Simulation summary

Compound; Space group; Case; experimental value; Functional; Remark; Result
W2Mo2S7Se; P3m1; +1.5% biaxial strain in the (0001) plane; -; GFN1-xTB (tight binding); doubtful: it relaxed to a cell whose proportions differ from the given one's by over 8%; "energy relative to the unstrained cell 5.021 meV/atom; mean in-plane stress, positive in tension 2.973 GPa"
Pb3CdSTe3; R3m; -; -; r²SCAN; -; volume 31 Å³/atom
O3RaTi; Pm-3m, No. 221; -; -; GGA-PBEsol; -; volume 13 Å³/atom
Be3Se4Zn; P-43m, No. 215; +1.5% (110) biaxial strain, out-of-plane dimension fixed; -; GGA-PBEsol; -; "energy relative to the unstrained cell 4.230 meV/atom; mean in-plane stress, positive in tension 2.615 GPa"
MnMoTa8; P-1, No. 2; -; -; GGA-PBEsol; -; bulk modulus 220 GPa
B20 NiSi; P213; -; NiSi (Pnma): volume = 12.10 Å³/atom (diffraction); HSE; -; volume 11 Å³/atom
rubidium hexafluorotantalate; Fm-3m, No. 225; under uniaxial strain of -1% in the [001] direction; -; GGA-PBEsol; -; "energy relative to the unstrained cell 0.291 meV/atom; uniaxial stress, positive in tension -0.375 GPa"
BaMgSrTe3; Cmcm, No. 63; lattice fixed to that of BaCaMgTe3; -; DD-PBE0; -; computed band gap 2.4 eV
NbSi; Pnma; -; -; HSE; -; formation energy -0.6 eV/atom
Y2ScAg3; P4/mmm; -; -; GGA-PBEsol; -; bulk modulus 80 GPa
ordered Ca2MgSb1.5As0.5; Cm, No. 8; lattice fixed to that of Sr4Mg2Sb3As; -; GGA-PBEsol; -; computed smallest direct gap 1.004 eV
CsKGeCl6; F-43m; -; -; HSE; -; "lattice constant a 10.24 Å; density 2.829 g/cm³; mean distance to the nearest neighbour 2.599 Å"